TbScTa2O8 (P2, no. 3) by r²SCAN -> bulk modulus 135 GPa
ordered Hf0.5Zr0.5O2 (P-1, no. 2) by r²SCAN -> volume 11.7 Å³/atom
ScPS4 (P-1, no. 2) by DD-r2SCANH -> excess of the least direct gap over the band gap by DD-r2SCANH 0.17 eV
SbTeCl (Pnma, no. 62) by r²SCAN -> electronic permittivity 9.02
TiO(C2O4) (Imm2, no. 44) by r2SCAN+rVV10 -> volume 12.6 Å³/atom
YCuSi (P6_3/mmc, no. 194), wavelength: 633, thickness: 10 by r²SCAN -> least plasma energy over polarisations 2.14 eV, reflectance at 633 nm 61 %, plasmonic quality −ε1/ε2 at 633 nm 0.63, lightness L* 74, redness a* 9, yellowness b* 22
Ba3GeSeS4 (R3m) by rev-vdW-DF2 -> energy above competing phases 27 meV/atom
Sr2Hg2U3O12 (P-3m1, no. 164) by r²SCAN -> formation energy -2.90 eV/atom
rock-salt ErS by PBEsol, at 300 K with vibrations -> volume at 300 K with vibrations by PBEsol 19.75 Å³ per atom [measured: volume = 20.15 Å³/atom (diffraction)]
TlCaI3 (R-3, no. 148) by r2SCAN+rVV10 -> magnetic moment 0.00 μB/atom
NaWB3O8 (P1) by r²SCAN -> volume 12.8 Å³/atom
Ca2Pd3Zn (R-3m, no. 166) by GGA-PBEsol -> formation energy -0.71 eV/atom
Ca(N3)2 (Fddd, no. 70) by r2SCAN+rVV10 with independent particles and HSE06's gap -> electronic permittivity by independent particles 3.77, Abbe number 24.4, spread of the onset of absorption between polarisations 0.10 eV, absorption coefficient at 589 nm 0.00 per μm
β-Zn2P2O7 (C2/m) by DD-r2SCANH with spin-orbit coupling -> calculated band gap 7.86 eV
Hf2SnN4 (Fd-3m, no. 227), temperature: 300, bands: hse06, doping: 19 by Boltzmann transport with scattering in proportion to the density of states (r2SCAN's bands fitted to HSE06's, with spin-orbit coupling) -> Seebeck coefficient with 10¹⁹ electrons per cm³ at 300 K, with scattering in proportion to the density of states -61 μV/K, Seebeck coefficient with 10¹⁹ holes per cm³ at 300 K, with scattering in proportion to the density of states 269 μV/K
Sr3BiO (Pm-3m, no. 221) by GGA-PBE -> volume 28.3 Å³/atom
CaAu3P2 (P6_3/mmc, no. 194), wavelength: 633, thickness: 10 by GGA-PBEsol -> yellowness b* -2, chroma C* 5, share of sunlight that a flat surface absorbs 55 %, transmittance of daylight through a film 10 nm thick 35 %, width of the hyperbolic range of photon energy 0.18 eV, contrast of the reflectance between polarisations at 633 nm 8 points
GdF3 (P6_3/m, no. 176) by r²SCAN (remark: the magnetic order is undecided) -> largest atomic moment 6.88 μB, magnetisation 1.44 T, lead of parallel spins over the best other order 0.0 meV per magnetic atom [measured: GdF3 (Pnma): saturation moment per atom = 1.75 μB (powder, 2 K, VSM magnetometry)]
Cs2GeCl4 (Fmm2, no. 42) by r²SCAN -> electronic permittivity by r2SCAN 3.38
NaAgF4 (I4/mcm), temperature: 300 by Boltzmann equation in PET-MAD, on a structure that the potential relaxed and DFT didn't -> share of the lattice thermal conductivity that is tunnelling between modes at 300 K by the Boltzmann equation in a learned potential 14 %, share of the heat-carrying phonons' scattering that is by four-phonon collisions at 300 K by the Boltzmann equation in a learned potential 16 %, free path beyond which half of the heat is carried at 300 K by the Boltzmann equation in a learned potential 8.9 nm
PdICl (P2_1/c, no. 14) by HSE -> calculated least direct gap 1.95 eV
ZrNBr (R-3m) by r2SCAN+rVV10 -> static dielectric constant 11.5
LiBaIn4 (Pmma) by r²SCAN -> volume 27.6 Å³/atom
YTl2O (P4/nmm, no. 129) by r2SCAN+rVV10 -> formation energy -1.72 eV/atom
NaVMoO6 (P3, no. 143) by r²SCAN -> electronic permittivity 4.33, lowest optical vibration at Γ 157 cm⁻¹, highest vibration at Γ, with the longitudinal shift 899 cm⁻¹, lowest polar vibration 157 cm⁻¹, static birefringence 3.08
AgPb2SeI3 (P3m1, no. 156) by HSE06 with spin-orbit coupling -> overall share of the conduction edge's spins on one axis in HSE06 50 %, valley splitting of the valence edge in HSE06 0.000 meV, excess of the least direct gap over the band gap with spin-orbit coupling in HSE06 0.00 eV
ThNF (R-3m, no. 166) by HSE -> volume 15.6 Å³/atom
Ba2Au (R-3m, no. 166) by r²SCAN -> formation energy -0.55 eV/atom
B2 TlBr by r2SCAN+rVV10 -> density 7.68 g/cm³, energy above competing phases -204 meV/atom, cohesive energy 2.87 eV/atom [measured: density = 7.54 g/cm³ (single crystal, 240 K), cohesive energy = 2.4 eV per atom]
GaS (C2/m, no. 12) by r²SCAN -> electronic permittivity 6.03 [measured: GaS (hexagonal, P63/mmc): electronic permittivity = 5.3 (along c)]
KIO3 (Pc, no. 7) by r2SCAN+rVV10 -> density 4.15 g/cm³, energy above competing phases -99 meV/atom, cohesive energy 3.23 eV/atom [measured: KIO3 (monoclinic): density = 3.93 g/cm³ (305 K)]
TlAsS3 (P2_1/c, no. 14) by r²SCAN -> formation energy -0.18 eV/atom